With r²SCAN, we obtain for B2 PdAl (Pm-3m) a lattice constant a of 3.052 Å. Measurements on it find a = 3.036 Å (CsCl type, high-temperature phase).
Calculations on NaTl-type LiIn with r2SCANh yield a lattice constant a of 6.798 Å. In the lab, it shows a = 6.789 Å (NaTl type).
With vdW-DF3-opt2, we obtain for B2 RhGa (Pm-3m) a lattice constant a of 3.018 Å. As measured, RhGa (Pm-3m) has a = 3.006 Å (B2).
With r2SCAN+rVV10, we obtain for millerite (NiS) (R3m) a lattice constant a of 9.465 Å and a c of 3.120 Å. Experiment gives it a = 9.619, c = 3.15 Å (millerite).
Calculations on Th3N4 (R-3m) with r2SCAN0 yield a lattice constant a of 3.858 Å and a c of 27.456 Å. Experimentally, it has a = 3.873, c = 27.384 Å (diffraction).
Calculations on zircon-type YCrO4 with r2SCAN+D3 (remark: D3 may have made this false) yield a lattice constant a of 7.095 Å and a c of 6.232 Å. When YCrO4 (I41/amd) is measured, a = 7.089, c = 6.281 Å (zircon, 300 K, powder XRD).
Calculations on h-YInO3 with HSEsol yield a lattice constant a of 6.230 Å and a c of 12.146 Å. When YInO3 (P63cm) is measured, a = 6.273, c = 12.256 Å (powder X-ray diffraction).
With BEEF-vdW, we obtain for orthorhombic NdFeO3 a lattice constant a of 5.716 Å, a cell parameter along the b axis of 7.837 Å and a c of 5.488 Å. Experimentally, it has a = 3.87 Å (perovskite, cubic or pseudocubic cell, on the paper's own axes).
Calculations on defect chalcopyrite ZnGa2S4 (I-4) with r2SCAN+D3 yield a lattice constant a of 5.275 Å and a c of 10.331 Å. Experiment gives it a = 5.274, c = 10.44 Å (defect chalcopyrite, 298 K, structure assignment uncertain).
With r2SCANh, we obtain for Co2FeGa (Fm-3m) a lattice constant a of 5.677 Å. In experiments on it, a = 5.737 Å.
Calculations on β-NbPt3 with rVV10 yield a lattice constant a of 4.981 Å, a cell parameter along the b axis of 5.663 Å, a c of 9.493 Å and a ∠(a, c) of 100.66 deg. As measured, it has b = 5.537 Å (on the paper's own axes).
Calculations on Na2Ti2Sb2O (I4/mmm) with r2SCAN+D4 yield a lattice constant a of 4.158 Å and a c of 16.421 Å. In the lab, it shows a = 4.153, c = 16.56 Å (diffraction).
With LDA, we obtain for skutterudite CoP3 a lattice constant a of 7.593 Å. In the lab, it shows a = 7.707 Å.
Calculations on AgBiP2Se6 (R-3) with HSE06+D3 yield a lattice constant a of 6.585 Å and a c of 38.574 Å. In experiments on it, a = 6.652, c = 39.615 Å (single crystal, 298 K, single-crystal X-ray diffraction).
Calculations on Tl3VS4 (I-43m) with r2SCAN+D4 yield a lattice constant a of 7.541 Å. Experiment gives it a = 7.497 Å (cubic).
Calculations on C15 MgCu2 with MS2 yield a lattice constant a of 6.943 Å. As measured, MgCu2 (Fd-3m) has a = 7.05 Å (cubic Laves, MgCu2 type).